Calculations on W$_{6}$IrRh (space group No. 200) with HISS+SOC yield a mean atomic volume of 15.3 Å³/atom.
With SevenNet-0 (machine-learned potential), we obtain for EuZnSbF (space group No. 129) a mean atomic volume of 21.5 Å³/atom.
Calculations on Nb$_{2}$V$_{2}$PdIn (space group No. 35) with SevenNet-l3i5 (machine-learned potential) (remark: doubtful: it relaxed to a cell whose proportions differ from the given one's by over 8%) yield a mean atomic volume of 16.7 Å³/atom.
With rev-vdW-DF2, we obtain for TiSnPtTe$_{6}$ (space group No. 8) (-1.2% biaxial strain in the (010) plane) a mean atomic volume of 27.9 Å³/atom.
With r²SCAN, we obtain for AgInSeTe (space group No. 160) a mean atomic volume of 31.3 Å³/atom.
When AgGaSe2 (I-42d) is measured, the volume is 24.26 Å³/atom (diffraction). With PET-MAD-S 1.6 (machine-learned potential), we obtain for chalcopyrite silver gallium selenide a mean atomic volume of 24.9 Å³/atom.
With PBEsol, we obtain for Y$_{3}$Cu$_{3}$SeS$_{5}$ (space group No. 157) a mean atomic volume of 20.0 Å³/atom.
In the lab, UCu2Si2 (I4/mmm) shows a volume of 15.75 Å³/atom (diffraction). Calculations on UCu$_{2}$Si$_{2}$ (space group No. 129) with SevenNet-l3i5 (machine-learned potential) yield a mean atomic volume of 15.4 Å³/atom.
With SevenNet-l3i5 (machine-learned potential), we obtain for AgNaMnTe$_{2}$ (space group No. 22) a mean atomic volume of 28.4 Å³/atom.
With r²SCAN+D3(BJ)-ATM, we obtain for BaOsF$_{6}$ (space group No. 166) (at 10 GPa) a mean atomic volume of 13.0 Å³/atom.
Calculations on Ge$_{3}$Sn$_{3}$Si$_{2}$ (space group No. 8) (+1.5% biaxial strain in the (001) plane) with PBEsol yield a mean atomic volume of 26.5 Å³/atom.
Calculations on Hf$_{3}$VFe$_{4}$ (space group No. 123) with MACE-MPA-0 (machine-learned potential) yield a mean atomic volume of 14.5 Å³/atom.
With r²SCAN, we obtain for AgCuCl6 (space group R-3) (at 3 GPa) a mean atomic volume of 20.4 Å³/atom.
Calculations on HfTi$_{4}$MoSi$_{4}$ (space group No. 83) (+2.4% uniaxial strain along [110]) with PBEsol yield a mean atomic volume of 15.2 Å³/atom.
When C6H11NO5 (P1) is measured, the volume is 8.15 Å³/atom (150 K, diffraction). Calculations on C$_{6}$H$_{11}$NO$_{5}$ (space group No. 1) with r²SCAN+D3(BJ) yield a mean atomic volume of 7.9 Å³/atom.
Calculations on KAg$_{2}$PSe$_{4}$ (space group No. 23) with SevenNet-l3i5 (machine-learned potential) yield a mean atomic volume of 27.2 Å³/atom.